First-principles data

Within a test of r2SCAN's magnetic order (no splitting calculated), Ca2CuO2Cl2 (CCOC) [I4/mmm] is found to have an average altermagnetic spin splitting (HSE06) of 0.000 eV.

Within r2SCAN+rVV10, As1 Ca2 N3 [C2/m] is found to have a total magnetic moment per atom of 0.00 μ_B/atom.

Within r2SCAN+rVV10, Bi2 Co1 Cu1 O6 [R3] is found to have a volume per atom of 11.3 Å3/atom.

Sc5SbS5Cl8 [Pm] was studied in r2SCAN+rVV10, where its formation energy from the elements equals -2.05 eV atom⁻¹.

Ni3 Rb1 S4 [P6/mmm] was studied in PBE, where its total magnetic moment per atom equals 0.12 μ_B/atom.

H1 O2 Ra1 V1 [P4/mmm] (u: 7.5, double counting: following, kelvin: 600) was studied in PBEsol+DMFT at 600 K with U = 7.5 eV, paramagnetic, where its PM-state E_gap (DMFT) equals 0.3 eV, its largest long-time local moment (z component, paramagnetic DMFT) equals 2.0 μB and its maximum root-mean-square z component of the instantaneous local moment in DMFT equals 2.19 μB.

Within r2SCAN+rVV10, CaCu3(OH)6Cl2 [C2] (remark: the magnetic order is undecided) is found to have a max. atomic moment of 0.66 μB, a net magnetization of 0.00 T and an energy by which FM order is favored over the best competing order of -34 meV per magnetic atom.

Within r2SCAN, Au1 Cs1 Hg1 [Cmcm] is found to have a ρ of 7.81 g cm⁻³ and a cohesive energy of 1.76 eV atom⁻¹.

Au1 Ba2 P1 [Cmcm] was studied in r2SCAN, where its formation energy from the elements equals -1.04 eV atom⁻¹.

Within r2SCAN+rVV10, Hg2 I6 Pt1 [P-1] is found to have a formation energy from the elements of -0.24 eV atom⁻¹.

Within r2SCAN+U, KTiCl3 [C2/m] is found to have a formation energy from the elements of -2.03 eV atom⁻¹.

Within PBE, ThAu2Si2 [I4/mmm] (no spin) is found to have a volume per atom of 19.4 Å3/atom.

Cu4 Mg1 Zr3 [R-3m] was studied in PBE, where its shear modulus equals 34 GPa and its Young's modulus equals 92 GPa.

Ga1 S1 Si1 [R-3m] was studied in HSE06, where its theoretical energy gap equals 1.85 eV.

Br6 Mg1 Pd1 [R3] was studied in r2SCAN+rVV10, where its total magnetic moment per atom equals 0.00 μ_B/atom.

Within r2SCAN+D4, Bi2 Rh1 Th2 [Pn-3m] is found to have a total magnetic moment per atom of 0.00 μ_B/atom.

KTaS3 [P21] was studied in HSE06, where its theoretical direct gap E_g^dir equals 0.86 eV.

NbBeSi [Pnma] was studied in r2SCAN, where its ρ equals 5.71 g cm⁻³, its cohesive energy equals 5.46 eV atom⁻¹ and its total density of states (TDOS) at E_F equals 0.35 per eV per atom.

Within r2SCAN, Cr3 H2 O8 Os1 [C2/m] is found to have a max. atomic moment of 2.46 μB.

Within r2SCAN, Fe1 Mn1 Rb1 S3 [Ama2] is found to have a theoretical direct gap E_g^dir of 0.68 eV.

K2Co2O5 [C2/c] (transition: Néel) was studied in r2SCAN+U fit to orders, mean field, where its T_N^MF (total-energy mapping) equals 1876 K.

Experimentally, K2SnBr6 (P21/c) has a formation enthalpy of -1214 kJ/mol (at 298 K, by solution calorimetry). K2SnBr6 (potassium hexabromostannate(IV)) [P21/c] was studied in r2SCAN, where its formation energy from the elements equals -1.37 eV atom⁻¹.

Within PBE, Ge2 Sc1 Zr1 [Amm2] is found to have a ρ of 6.11 g cm⁻³, an E_compound − E_competing phases of 3 meV per atom, a cohesive energy of 5.26 eV atom⁻¹ and a total density of states (TDOS) at E_F of 0.39 per eV per atom.

Within PBE, Ga2 Ir1 Pt1 Y1 [P4/nmm] is found to have a shear modulus of 27.7 GPa and a Young's modulus of 78 GPa.

In experiments on MnSb2O6 (trigonal chiral P321), the ordered moment is 4.6 μB (for Mn, 2.6 K, neutron powder diffraction). In experiments on MnSb2O6 (trigonal chiral layered, P321), the saturation moment per atom is 0.5444 μB (powder, in a saturating field, 2.4 K, pulsed-field magnetisation). trirutile-type manganese(II) antimonate was studied in r2SCAN, where its max. atomic moment equals 4.08 μB, its net magnetization equals 0.00 T, its magnitude of the spin polarisation P at the Fermi energy equals 0.0 % and its energy by which FM order is favored over the best competing order equals -7 meV per magnetic atom.

Cl6 Li1 Ni1 W1 [P2221] was studied in r2SCAN+U+rVV10, where its volume per atom equals 22.3 Å3/atom.

Within r2SCAN, Ga2 La1 Rh3 [P6/mmm] is found to have a theoretical energy gap of 0.00 eV.

LiFeSi2O6 [P21] was studied in r2SCAN+U, where its max. atomic moment equals 3.89 μB, its net magnetization equals 0.00 T and its energy by which FM order is favored over the best competing order equals -41 meV per magnetic atom.

Within r2SCAN+D4, Bi1 Br1 Ir1 [P-3m1] is found to have a total magnetic moment per atom of 0.00 μ_B/atom.

SiS2 (silicon(IV) sulfide) [Pna21] was studied in HSE06+D3, where its total magnetic moment per atom equals 0.00 μ_B/atom.

Ca1 Gd2 N1 Tl1 [P4/mmm] was studied in r2SCAN, where its shear modulus equals 60 GPa and its Young's modulus equals 143 GPa.

FeB2 (iron diboride) [P6/mmm] was studied in r2SCAN, where its theoretical energy gap equals 0.00 eV.